Computed values

Q: What does LDA give for a 2D sheet of Mo3ReS8 (Cm) (1-layer-thick film)?
A: The work function is 4.4 eV.

Task: estimate the GGA-PBEsol result for Ta4Nb2CN5 (Pm).
Answer: formation energy -1.4 eV/atom

Task: estimate the GGA-PBE result for the (110) surface of rock-salt PbSe (Fm-3m) (4.4 Å film).
Answer: electron affinity 3.3 eV
Experiment gives PbSe (Fm-3m) an electron affinity of 4.2 eV.

Task: estimate the HSE06@PBE result for the ordered In0.5Ga0.5N(010) surface (Cm) (10.1-Å-thick slab).
Answer: calculated band gap 1.8 eV
Experimentally, In0.5Ga0.5N (alloy, wurtzite, P63mc) has a band gap of 1.75 eV (film, 295 K, optical absorption).

Q: What does r²SCAN give for the Hf2TiCN2(010) surface (Imm2) (6.8-Å-thick slab)?
A: The surface energy is 1.7 J/m2.

Q: What does r²SCAN give for the point defect v_Cd^{0} (next to 4 S) in ordered CdS0.4Se0.4Te0.2 (I-4m2) (relative to the pure elements, supercell of 30 atoms)?
A: The formation energy is 4.3 eV.

Task: estimate the GGA-PBE result for a sheet of Zn3Si2GeCl18.
Answer: electron affinity 5.2 eV

Q: What does GLLB-SC give for a sheet of SbGaSe2S?
A: The calculated band gap is 1.2 eV.

Q: What does vdW-DF-cx give for a 2D sheet of YCI (C2/m) (2 ML)?
A: The density of states within about 0.2 eV of the Fermi level is 0.279 states/eV per atom.

Q: What does GGA-PBEsol give for a neutral O vacancy (site 1 of 3) in Ba2In2O5 (Ima2) (36-atom cell, from the pure elements)?
A: The formation energy is 3.4 eV.

Task: estimate the GGA-PBE result for the point defect Br_Se (next to 1 Hf and 2 Nb) in a sheet of HfNbSe4 (6.25% Br substitution) (remark: doubtful: the cells may differ in a second way, such as a distortion that only some of them made, so their differences needn't come from the stated change).
Answer: density of states within about 0.4 eV of the Fermi level 0.352 states/eV per atom

Q: What does GGA-PBE give for ordered Cs0.75Rb0.25GaS2 (C2)?
A: The formation energy is -1.1 eV/atom.